{"formula": "CdLaPO", "sg": "R-3m", "xc": "HSE06", "computed minimum direct band gap [eV]": 2.224}
{"formula": "Pd4Nb3Si4", "sg": "Immm", "xc": "PET-OMat-S (machine-learned potential)", "cell volume per atom [Å3/atom]": 15.5}
{"formula": "BaPbTa2O6", "sg": "P4/mmm", "xc": "r2SCAN", "formation enthalpy [eV/atom]": -2.71}
{"formula": "BaNbAs2", "sg": "R-3m", "xc": "OFR2", "remark": "doubtful: it includes the strain energy of another functional's geometry", "formation enthalpy [eV/atom]": -0.80}
{"formula": "C12H12Br4CuN2", "sg": "P-1", "case": "-0.8% biaxial strain in the (100) plane", "xc": "rVV10", "elastic strain energy [meV per atom]": 0.209, "mean in-plane normal stress in the tension-positive convention [GPa]": -0.206}
{"formula": "FeAcLiH6", "sg": "P3m1", "case": "-1.5% uniaxial strain along [0001], other dimensions held", "xc": "HSE06", "CBM effective mass [m_0]": 0.97}
{"formula": "AgSc3CdMg", "sg": "I4/mmm", "case": "+1% biaxial strain in the (110) plane", "xc": "r²SCAN+SOC", "density of electronic states g(E) within roughly 0.4 eV on either side of the Fermi level [states/eV per atom]": 0.876}
{"formula": "Cd3AuRh4", "sg": "P4/mmm", "xc": "vdW-DF-cx", "density of electronic states g(E) within roughly 0.2 eV on either side of the Fermi level [states/eV per atom]": 1.311}
{"formula": "GeSe2", "sg": "P63/mmc", "xc": "vdW-DF3-opt1", "computed VBM–CBM gap [eV]": 0.00, "measured": "GeSe2 (P21/c): band gap 2.74 eV (at an unstated temperature)"}
{"formula": "Zn2Hg4PbCdTe8", "sg": "Cm", "xc": "r2SCAN", "computed minimum direct band gap [eV]": 0.320}
{"formula": "alpha-Fe", "case": "+3% biaxial strain in the (110) plane", "xc": "EAM (force field)", "elastic strain energy [meV per atom]": 21.21, "mean in-plane normal stress in the tension-positive convention [GPa]": 9.013}
{"formula": "Cu6CoPt", "sg": "P4/mmm", "case": "+0.8% biaxial strain in the (001) plane", "xc": "PBEsol", "total magnetic moment per atom [Bohr magnetons per atom]": 0.17}
{"formula": "Zn4SiGeO8", "sg": "C2/m", "xc": "SevenNet-l3i5+D3(BJ) (machine-learned potential)", "minimum optical phonon frequency ω_min at the Γ point (imaginary modes negative) [1/cm]": 85.87}
{"formula": "Mn3Sn2", "sg": "Pnma", "case": "-2.25% biaxial strain in the (001) plane, other dimensions held", "xc": "r2SCAN", "total magnetic moment per atom [Bohr magnetons per atom]": 1.73}
{"formula": "Pd3Co7Fe2", "sg": "Cm", "xc": "EAM (force field)", "remark": "without LO-TO splitting", "highest-frequency Γ mode without LO–TO splitting [1/cm]": 285}
{"formula": "Ta2Se3", "sg": "P21/m", "case": "+1% uniaxial strain along [100]", "xc": "r2SCAN", "longest Se–X distance (X = first-shell neighbor) [Å]": 3.130}
{"formula": "Cu3ZrS4", "sg": "P-43m", "case": "-0.5% biaxial strain in the (001) plane", "xc": "PBEsol", "computed VBM–CBM gap [eV]": 0.00}
{"formula": "CoW4P", "sg": "P4/mcc", "xc": "PBEsol", "cell volume per atom [Å3/atom]": 13.8}
{"formula": "Zr2MoSe3Te3", "sg": "P3m1", "xc": "rev-vdW-DF2", "formation enthalpy [eV/atom]": -0.84}
{"formula": "Zr2V2Se7Te", "sg": "Pm", "xc": "HSE06+D3(BJ)", "total magnetic moment per atom [Bohr magnetons per atom]": 0.24}
{"formula": "ordered Ga0.5Al0.5Se", "sg": "P-6m2", "xc": "r²SCAN+D3(BJ)", "computed VBM–CBM gap [eV]": 1.44}
{"formula": "W", "sg": "Pm-3n", "case": "+1% uniaxial strain along [111]", "xc": "OFR2", "remark": "doubtful: the average over energy may be far from the value at the Fermi level itself, and can even change the other way", "density of electronic states g(E) within roughly 0.2 eV on either side of the Fermi level [states/eV per atom]": 0.353}
{"formula": "AlTiO3", "sg": "R-3", "case": "+1% biaxial strain in the (0001) plane", "xc": "PBEsol+DMFT", "computed VBM–CBM gap [eV]": 0.00}
{"formula": "Sr2Pd4As3Pb", "sg": "P-4m2", "xc": "SOGGA", "cell volume per atom [Å3/atom]": 20.3}